Computed values

Li2Mg3SnP4 (lithium magnesium tin phosphide) (I-42m) by DFT-r2SCAN -> calculated minimum vertical gap between the valence and conduction bands 1.99 eV
CaHf(BO3)2 (R-3) by DFT-HSE06 -> calculated minimum vertical gap between the valence and conduction bands 6.99 eV, calculated electronic band gap E_g with SOC included 6.97 eV
Li2BaGeS4 (I-42m) by DFT-HSE06 -> calculated minimum vertical gap between the valence and conduction bands 3.25 eV, calculated electronic band gap E_g with SOC included 3.25 eV [experiment: band gap 3.66 eV (powder), band gap 3.66 eV (tetragonal)]
FrTh2As3 (P63/mmc) by r2SCAN+rVV10 -> calculated minimum vertical gap between the valence and conduction bands 1.06 eV
Na5Nd4Cu(BO3)6 (Cm) by DFT-HSE06 (remark: 4f levels left out) -> calculated minimum vertical gap between the valence and conduction bands 4.66 eV
Cs4AuI3 (Im-3m) by DFT-HSE06 -> calculated minimum vertical gap between the valence and conduction bands 3.69 eV
germanium arsenide (GeAs) (C2/m) by DFT-HSE06 -> calculated minimum vertical gap between the valence and conduction bands 1.26 eV, calculated electronic band gap E_g with SOC included 1.25 eV [experiment: band gap 0.8 eV (monoclinic layered, single crystal, 77 K, scanning tunnelling spectroscopy)]
NaBa2BiTe (sodium barium bismuth telluride) (P4/nmm) by DFT-HSE06 -> calculated minimum vertical gap between the valence and conduction bands 0.67 eV, calculated electronic band gap E_g with SOC included 0.07 eV
Cs2LaSmS4 (cesium lanthanum samarium sulfide) (Pmma) by DFT-HSE06 (remark: 4f levels left out) -> calculated minimum vertical gap between the valence and conduction bands 3.25 eV, calculated electronic band gap E_g with SOC included 3.19 eV
Ac2AlVO6 (Fm-3m) by DFT-HSE06 -> calculated minimum vertical gap between the valence and conduction bands 2.68 eV, ρ 8.75 g/cc, E_hull (compound itself excluded from the hull) 6 meV per atom
Ba3Lu4O9 (barium lutetium oxide) (R3) by DFT-HSE06 -> calculated minimum vertical gap between the valence and conduction bands 5.00 eV, calculated electronic band gap E_g with SOC included 4.96 eV [experiment: band gap 5.64 eV (powder, diffuse reflectance)]
La2UO6 (lanthanum uranium oxide) (P2_12_12_1) by DFT-HSE06 -> calculated minimum vertical gap between the valence and conduction bands 4.08 eV
CaGeO3 wollastonite (P-1) by DFT-HSE06 -> calculated minimum vertical gap between the valence and conduction bands 5.55 eV
ZnGa4SnSi3O15 (P2_1/m) by DFT-HSE06 -> calculated minimum vertical gap between the valence and conduction bands 4.08 eV, calculated electronic band gap E_g with SOC included 4.07 eV, ρ 4.59 g/cc, E_hull (compound itself excluded from the hull) 73 meV per atom
MoZn4In7Sn4P15Cl (P1) by r2SCANh -> calculated minimum vertical gap between the valence and conduction bands 1.37 eV, ρ 4.64 g/cc, E_hull (compound itself excluded from the hull) 125 meV per atom
RbSnGeSiP3 (C2/m) by DFT-HSE06 -> calculated minimum vertical gap between the valence and conduction bands 1.98 eV
Y2ThSiON4 (I4/mcm) by HSEsol -> calculated minimum vertical gap between the valence and conduction bands 3.07 eV, calculated electronic band gap E_g with SOC included 3.07 eV, ρ 7.82 g/cc, E_hull (compound itself excluded from the hull) -24 meV per atom
LiAl5Sb5I (Pmn2_1) by HSEsol -> calculated minimum vertical gap between the valence and conduction bands 1.76 eV, ρ 4.16 g/cc, E_hull (compound itself excluded from the hull) 49 meV per atom
Bi3In3O2F14 (Pc) by DFT-HSE06 -> calculated minimum vertical gap between the valence and conduction bands 3.12 eV, calculated electronic band gap E_g with SOC included 3.07 eV
Mg2PtSn2O8 (magnesium platinum tin oxide) (C2/m) by DFT-HSE06 -> calculated minimum vertical gap between the valence and conduction bands 4.34 eV, ρ 6.45 g/cc, E_hull (compound itself excluded from the hull) 42 meV per atom
CsGaSe2-mC64 (C2/c) by DFT-HSE06 -> calculated minimum vertical gap between the valence and conduction bands 2.88 eV, calculated electronic band gap E_g with SOC included 2.81 eV
Li2Ag4Ca3Mg3F18 (P4/mmm) by DFT-HSE06 -> calculated minimum vertical gap between the valence and conduction bands 4.48 eV
AlPS4 (P-42c) by DFT-HSE06 -> calculated minimum vertical gap between the valence and conduction bands 4.12 eV
ThZnSbN (P4/nmm) by DFT-HSE06 -> calculated minimum vertical gap between the valence and conduction bands 0.42 eV, calculated electronic band gap E_g with SOC included 0.13 eV